Computed values

Q: What does r2SCAN+D3(BJ) give for a sheet of ScOI [C2/m] (2 layers)?
A: The hole mass (harmonic mean over directions) is 0.480 m_e.

Task: estimate the DFT (PBEsol) result for a neutral Fr vacancy in FrRbMnF6 [F-43m] (36-atom cell).
Answer: net spin moment of the cell 11 μB and largest spin moment on one atom 2.285 μB

Q: What does DFT (PBEsol) give for a film, in (101) orientation, of AlCu<sub>4</sub>Sc<sub>5</sub> (about 13 Å thick ({510} on the underlying cubic axes))?
A: The work function is 3.66 eV.

Task: estimate the HSE06 hybrid DFT result for orthorhombic ZrAg<sub>3</sub>Se<sub>4</sub> [Fmm2, No. 42].
Answer: density of states within about 0.4 eV of the Fermi level 0.565 states/eV per atom

Q: What does HSE06 hybrid DFT give for a (10-10) film of ScPtSn (about 8 Å thick, with Ni for the outermost Pt)?
A: The work function is 4.70 eV.

Task: estimate the PET-MAD-S 1.6 (machine-learned potential) result for a substitutional gallium impurity at the zinc site (site 1 of 2) in triclinic Zn<sub>2</sub>Cd<sub>4</sub>STe<sub>5</sub> [P1, No. 1] (1 in 6).
Answer: substitution energy 0.63 eV

Q: What does HISS give for rhombohedral Zr<sub>2</sub>Hf<sub>2</sub>C<sub>3</sub>O [R-3m, No. 166]?
A: The density of states within about 0.4 eV of the Fermi level is 0.237 states/eV per atom.

Task: estimate the r2SCAN+D3(BJ) result for an atomically thin sheet of monoclinic NbHf<sub>2</sub>Te<sub>6</sub> [C2/m, No. 12] (1 layer).
Answer: cleavage energy 0.36 J/m2

Task: estimate the HSE06 hybrid DFT result for TaNbZn6 [P4/mmm].
Answer: density of states within about 0.4 eV of the Fermi level 0.280 states/eV per atom

Q: What does DFT (PBEsol) give for a neutral In vacancy (6-fold site) in MnSnIn4S8 [R3m] (28-atom cell, from the pure elements) (remark: not the ground state)?
A: The formation energy is 1.77 eV.

Q: What does vdW-DF-cx give for the (100) monoclinic RuO<sub>2</sub> surface [C2/m, No. 12] (20.7 Å film)?
A: The theoretical band gap is 0.00 eV.
In the lab, bulk RuO2 (phase not stated) shows a band gap of 0 eV (metallic, no gap).

Task: estimate the r2SCAN meta-GGA result for tetragonal ordered BeSn<sub>0.5</sub>Si<sub>0.5</sub>P<sub>2</sub> [I-4, No. 82].
Answer: volume 18.2 Å³/atom

Task: estimate the HSE06 hybrid DFT result for the (11-20) surface of Ti4C2SSe [P-6m2] (6.4 Å film).
Answer: theoretical band gap 0.00 eV

Q: What does HSE06 hybrid DFT give for P substituting for O in Ca6Mg2O [Fm-3m] (1 in 4)?
A: The substitution energy is 2.95 eV.

Task: estimate the SevenNet-0 (machine-learned potential) result for monoclinic Nb<sub>2</sub>YO<sub>6</sub> [C2/m, No. 12].
Answer: shear modulus (Hill average) 27.99 GPa, Young's modulus (Hill average) 77.01 GPa, Poisson's ratio (Hill average) 0.376, longitudinal speed of sound in a polycrystal 5.366 km/s, transverse speed of sound in a polycrystal 2.394 km/s and elastic Debye temperature 333.6 K

Task: estimate the TPSS result for the (010) monoclinic PbHfSr<sub>2</sub>O<sub>6</sub> surface [P2<sub>1</sub>/c, No. 14] (11.8 Å film).
Answer: electron affinity 3.92 eV

Q: What does mTASK give for the (110) monoclinic Ge<sub>5</sub>Te<sub>6</sub> surface [C2/m, No. 12] (11.6 Å film)?
A: The electron affinity is 4.13 eV.

Q: What does vdW-DF-cx give for a neutral selenium vacancy in tetragonal ordered PbS<sub>0.5</sub>Se<sub>0.5</sub> [P4/nmm, No. 129] (32-atom cell, from the pure elements) (remark: doubtful: it includes the strain energy of another functional's geometry)?
A: The formation energy is 2.36 eV.

Q: What does DFT-LDA give for Fe substituting for Mn (12-fold site) in Mn2Ge [I4/mmm] (25% Fe)?
A: The density of states within about 0.4 eV of the Fermi level is 0.895 states/eV per atom, the spin polarisation near the Fermi level is 1.35 %, the net spin moment of the cell is 8.548 μB and the largest spin moment on one atom is 2.366 μB.

Task: estimate the vdW-DF3-opt2 result for the (110) orthorhombic La<sub>2</sub>Sb surface [Pnma, No. 62] (8.1 Å film).
Answer: density of states within about 0.2 eV of the Fermi level 1.113 states/eV per atom

Task: estimate the DFT-LDA result for a substitutional cobalt impurity at the silicon site in trigonal TaSi<sub>2</sub> [P3<sub>2</sub>12, No. 153] (1 in 18) (remark: doubtful: it includes the strain energy of another functional's geometry).
Answer: substitution energy 1.30 eV

Task: estimate the DD-r2SCANH result for a neutral fluorine interstitial in tetragonal ordered Hf<sub>0.5</sub>Zr<sub>0.25</sub>Ti<sub>0.25</sub>O<sub>2</sub> [P-42m, No. 111] (24-atom cell).
Answer: theoretical widest gap near the Fermi level 4.697 eV, theoretical gap between filled and empty levels 0.000 eV, net spin moment of the cell 1 μB and largest spin moment on one atom 0.135 μB

Task: estimate the AK13 result for a neutral S interstitial in GaAlSeS [P3m1] (36-atom cell).
Answer: theoretical widest gap near the Fermi level 1.639 eV and theoretical gap between filled and empty levels 1.639 eV

Q: What does rVV10 give for a substitutional arsenic impurity at the tin site in 4H-SnS<sub>2</sub> [P6<sub>3</sub>mc, No. 186] (1 in 8) (remark: doubtful)?
A: The theoretical widest gap near the Fermi level is 0.311 eV.
Experiment gives undoped SnS2 (4-layer polytype, P63mc) a band gap of 2.22 eV (optical absorption).

Task: estimate the DFT (PBEsol) result for the (100) tetragonal NiPd<sub>2</sub> surface [I4/mmm, No. 139] (4.1 Å film).
Answer: density of states within about 0.2 eV of the Fermi level 1.750 states/eV per atom, spin polarisation near the Fermi level -68.22 % and largest spin moment on one atom 1.056 μB

Q: What does r2SCAN+SOC give for a substitutional arsenic impurity at the silicon site in cubic Cu<sub>7</sub>Si [Fm-3m, No. 225] (1 in 4)?
A: The density of states within about 0.4 eV of the Fermi level is 0.263 states/eV per atom.

Q: What does r2SCAN+rVV10 give for the (110) cubic InAgPdHf surface [F-43m, No. 216] (9.3 Å film)?
A: The work function is 4.51 eV.

Q: What does r2SCAN meta-GGA give for the (11-20) surface of BaIrGeO6 [P312] (5.1 Å film) (remark: not the ground state)?
A: The electron affinity is 5.20 eV.

Task: estimate the rev-vdW-DF2 result for the (100) tetragonal Cs<sub>2</sub>TeCl<sub>4</sub>Br<sub>2</sub> surface [I4/mmm, No. 139] (11.3 Å film).
Answer: electron affinity 4.50 eV

Q: What does HSE06 hybrid DFT give for the (10-10) hexagonal MgO surface [P6<sub>3</sub>mc, No. 186] (11.3 Å film)?
A: The ionization potential is 5.93 eV.
Experimentally, MgO (Fm-3m) has an ionisation energy of 6.7 eV (MIES).

Task: estimate the r2SCAN meta-GGA result for a neutral hafnium vacancy in monoclinic Pt<sub>7</sub>Hf [C2/m, No. 12] (32-atom cell).
Answer: mean outward shift of the defect site's first shell of neighbours -0.043 Å and largest shift of a host atom 0.060 Å

Q: What does r2SCAN meta-GGA give for cubic SnAu<sub>4</sub>Mg<sub>3</sub> [Im-3m, No. 229]?
A: The lattice constant a is 6.653 Å.